Task: estimate the PET-OMat-S (machine-learned potential) result for Hf2PtSi2 in P4/mbm.
Answer: compression modulus 163 GPa

Q: What does PET-OMat-S (machine-learned potential) give for MgLa3Zn4 in R-3m?
A: The compression modulus is 45 GPa.

Q: What does MACE-MPA-0 (machine-learned potential) give for Mn3CoIr2Si6 in C2/m?
A: The compression modulus is 243 GPa.

Q: What does PBEsol give for CrCo2 in Cmcm?
A: The compression modulus is 294 GPa.

Q: What does Stillinger-Weber (force field) give for ordered Cd0.6Hg0.4S0.2Te0.8 in P1?
A: The compression modulus is 45 GPa.

Task: estimate the PBEsol result for Nb2WCrC2 in P4mm.
Answer: compression modulus 293 GPa

Task: estimate the SevenNet-l3i5 (machine-learned potential) result for rhombohedral BaTiO3.
Answer: compression modulus 95 GPa
When BaTiO3 (R3m) is measured, the bulk modulus is 124 GPa (rhombohedral perovskite, 175 K, high-pressure neutron powder diffraction).

Q: What does PET-OMat-S (machine-learned potential) give for Fe4CoPdNi2 in I4mm?
A: The compression modulus is 162 GPa.

Task: estimate the PBEsol result for SnGe8C in Cm.
Answer: compression modulus 73 GPa

Q: What does PBEsol give for tetragonal AgInS2?
A: The compression modulus is 63 GPa.
Experiment gives it a bulk modulus of 54.1 GPa (chalcopyrite).

Task: estimate the PBEsol result for Cu2RhSe4 in P2/m.
Answer: compression modulus 99 GPa

Q: What does SevenNet-l3i5 (machine-learned potential) give for InGaCrAlO6 in R3?
A: The compression modulus is 191 GPa.

Task: estimate the MACE-MPA-0 (machine-learned potential) result for CsKO in C2/m.
Answer: compression modulus 9 GPa

Q: What does PBEsol give for Fe2Rh3Cu in P-3m1?
A: The compression modulus is 221 GPa.

Task: estimate the PBEsol result for CoPtNiAl in R3m.
Answer: compression modulus 198 GPa

Q: What does PET-OMat-S (machine-learned potential) give for Ca2Rh in I4/mcm?
A: The compression modulus is 43 GPa.

Q: What does PET-MAD-S 1.6 (machine-learned potential) give for ordered AlAs0.6Sb0.4 in Imm2?
A: The compression modulus is 60 GPa.

Task: estimate the PET-OMat-S (machine-learned potential) result for Fe2In3GaSe8 in C2.
Answer: compression modulus 29 GPa

Task: estimate the PET-OMat-S+D3(BJ) (machine-learned potential) result for ordered Hg0.2Zn0.5Cd0.3S0.2Te0.8 in P1.
Answer: compression modulus 47 GPa

Task: estimate the PET-OMat-S (machine-learned potential) result for Si4C3Sn in R3m.
Answer: compression modulus 134 GPa

Task: estimate the PET-OMat-S (machine-learned potential) result for Ni5Ag3 in Cmmm.
Answer: compression modulus 146 GPa

Task: estimate the PET-OMat-S (machine-learned potential) result for TaAu2 in Cmmm.
Answer: compression modulus 182 GPa

Q: What does PBEsol give for Zr5Cu2Al in I4/mmm?
A: The compression modulus is 114 GPa.

Task: estimate the PBEsol result for ordered AlAs0.8Sb0.2 in Imm2.
Answer: compression modulus 68 GPa

Q: What does SevenNet-l3i5 (machine-learned potential) give for Pt2InS3 in P-3m1?
A: The compression modulus is 44 GPa.

Task: estimate the r²SCAN result for Ti3Ru4Al in Pmmm.
Answer: compression modulus 229 GPa

Q: What does PET-OMat-S (machine-learned potential) give for Ti12CuNi3 in I4/mmm?
A: The compression modulus is 122 GPa.

Task: estimate the MACE-MPA-0 (machine-learned potential) result for HfZr4Zn in P4/mmm.
Answer: compression modulus 94 GPa

Q: What does r²SCAN give for Al3Ga3P5As in P1?
A: The compression modulus is 86 GPa.

Q: What does PET-MAD-S 1.6+D3(BJ) (machine-learned potential) give for LaAt3 in Cmcm?
A: The compression modulus is 25 GPa.

Q: What does LDA give for Mo?
A: The compression modulus is 290 GPa.
Measurements on it find a bulk modulus of 261.2 GPa.

Q: What does MACE-MPA-0+D3(BJ) (machine-learned potential) give for InAl2NP2 in I-4m2?
A: The compression modulus is 109 GPa.